DFT results

| Compound | Symmetry | Case | Functional | Remark | Result | measured |
|---|---|---|---|---|---|---|
| NbW₂Mo₃ | C2/m | (100) facet, film 9.5 angstroms in thickness | r2SCAN meta-GGA | - | avg. NN distance rNN 2.652 Å; film thickness t from the outermost nuclear positions 7.763 Å; separation of the closest pair of atoms 2.563 Å | - |
| Sc₂Ge₂Te₅ | P3̄m1 | neutral V_{Sc}, 36-atom host supercell | rev-vdW-DF2 | - | mean outward NN displacement Δr around the defect 0.117 Å; displacement d_max of the most displaced host atom 0.409 Å | - |
| KCrAs₂S₇ | C2 | - | r2SCAN+rVV10 | - | highest spin magnetic moment among all atomic sites 2.881 μB | - |
| Al₂GeSiO₇ | Cm | Sb_{Si}, 1 out of 4 | AM05 | - | computed largest energy gap near the Fermi level 1.766 eV; computed E_gap (HOMO-LUMO) 0.471 eV | - |
| Mg₅S₄Te | R3̄m | neutral V_{Mg} (site 2 of 3), 30-site supercell, all Δμ = 0 relative to the elemental phases | PET-MAD-S 1.6 (machine-learned potential) | - | energy of formation 3.2 eV | - |
| titanium carbide (TiC) | P6₃/mmc | (0001) facet, film 8.6 angstroms in thickness | DFT (PBE) | - | specific surface energy 1.7 J/m² | TiC (Fm-3m): mean surface energy = 1.19 J/m² (face) |
| WMoO₄ | - | Ru_{Mo} in a sheet, 1 out of 6 | r2SCAN meta-GGA | - | electron affinity 6.0 eV | - |
| boron nitride (BN) | P6̄m2 | 2D sheet, layer count 2 | DFT-LDA | - | cleavage energy 0.2 J/m² | - |
| InGaNAs | R3m | neutral N interstitial, under -1% of biaxial strain in the (0001) plane (on the ordered crystal's own axes), 28-atom cell | DFT (PBE) | - | mean density of states in a window of roughly ±0.4 eV centred on EF 0.166 states/eV per atom | - |
| BAlN₂ | Pmn2₁ | (010) facet, film 15.1 angstroms in thickness | RPBE | doubtful: it includes the strain energy of another functional's geometry | specific surface energy 5.1 J/m² | - |
| Al₃InSb₂Bi₂ | Fmm2 | - | PBE+D3 | - | mean density of states in a window of roughly ±0.4 eV centred on EF 0.246 states/eV per atom | - |
| thallium fluoride-I | P4/nmm | - | DFT (PBE) | doubtful | harmonic mean of the directional hole effective masses 0.929 m0 | - |
| monoclinic HfO2 | P21/c | Nb substituting for Hf, 12.5% Nb | r2SCAN+rVV10 | - | computed largest energy gap near the Fermi level 3.033 eV; computed E_gap (HOMO-LUMO) 0.551 eV | undoped HfO2 (monoclinic, P21/c): band gap = 6.0 eV (approximate) |
| tungsten digermanide (WGe₂) | I4/mmm | (101) facet, film 9.3 angstroms in thickness | DFT (PBE) | - | avg. NN distance rNN 2.659 Å; film thickness t from the outermost nuclear positions 8.243 Å; separation of the closest pair of atoms 2.633 Å | - |
| Mg2SnSiN4 | I-4 | neutral Mg vacancy (site 1 of 2), 32-atom cell, from the pure elements | DFT-LDA | - | energy of formation 6.2 eV | - |
| 2H-MoTe2 | P63/mmc | sheet, 3 layers | r2SCAN meta-GGA | - | me* 0.52 m0 | - |
| Al₅PAs₃Sb | R3m | (112̄0) facet, film 4.1 angstroms in thickness | DFT (PBE) | - | electron affinity 3.7 eV | - |
| ζ′-Au₅Sn | - | - | DFT (PBE) | - | unit cell dimension a 5.168 Å; lattice parameter c 14.82 Å | a = 5.092, c = 14.333 Å (diffraction) |
| SrLaAlO4 | I4mm | N substituting for O (site 2 of 3), 1 in 20 | vdW-DF-C09 | - | total spin moment per cell 1 μB; highest spin magnetic moment among all atomic sites 0.780 μB | - |
| HfTaCN | R3m | (112̄0) facet, film 7.9 angstroms in thickness | DFT (PBEsol) | - | mean density of states in a window of roughly ±0.2 eV centred on EF 0.416 states/eV per atom | - |
| Zr₄CN₃ | Pm3̄m | neutral V_{C}, 32-atom host supercell | DFT (PBEsol) | - | mean density of states in a window of roughly ±0.4 eV centred on EF 0.330 states/eV per atom | - |
| gallium phosphide (GaP) | - | slab cut parallel to the (110) plane, ca. 10 Å thick, outermost phosphorus exchanged for nitrogen | PBE+D3(BJ) | - | electron affinity 4.8 eV | - |
| WGeSi | I4mm | - | PET-MAD-S 1.6 (machine-learned potential) | - | K0 189 GPa | - |
| β-MoSi2 | P6222 | - | DFT (PBE) | - | formation energy from the elements -0.5 eV/atom | MoSi2 (I4/mmm): formation enthalpy = -131.9 kJ/mol (298 K) |
| HfTaNbC₃ | Imm2 | (010) facet, film 6.7 angstroms in thickness | DFT (PBEsol) | - | workfunction 3.4 eV | - |
| Ir₃Rh | I4/mmm | (100) facet, film 7.6 angstroms in thickness | DFT (PBEsol) | - | avg. NN distance rNN 2.628 Å; film thickness t from the outermost nuclear positions 5.655 Å; separation of the closest pair of atoms 2.625 Å | - |
| Si₂GeSn | P4̄m2 | neutral Si_{Sn}, 32-site supercell, all Δμ = 0 relative to the elemental phases | r2SCAN+rVV10 | - | energy of formation -0.3 eV | - |
| 4H-silicon carbide | P6₃mc | Al_{Si} (site 2 of 2), 1 out of 16 | DFT (PBE) | - | computed largest energy gap near the Fermi level 2.043 eV; computed E_gap (HOMO-LUMO) 0.000 eV | undoped SiC (4H, P63mc): band gap = 3.23 eV (indirect) |
| MoRuAl₄ | Cmmm | - | DFT (PBE) | - | unit cell dimension a 4.553 Å; b 8.526 Å; lattice parameter c 4.559 Å | - |
| BaPtSi3 | I4mm | (100) surface, 8.8 Å film | r2SCAN+rVV10 | - | workfunction 3.7 eV | - |
| platinum (Pt) | - | (001) facet, film 21.8 angstroms in thickness | DFT (PBE) | - | computed electronic band gap 0.0 eV | bulk Pt (Fm-3m): band gap = 0 eV (a metal, no gap) |
| 2H-WS2 | P63/mmc | neutral W vacancy, 24-atom cell, W-rich | r2SCAN meta-GGA | doubtful: it includes the strain energy of another functional's geometry | energy of formation 6.5 eV | - |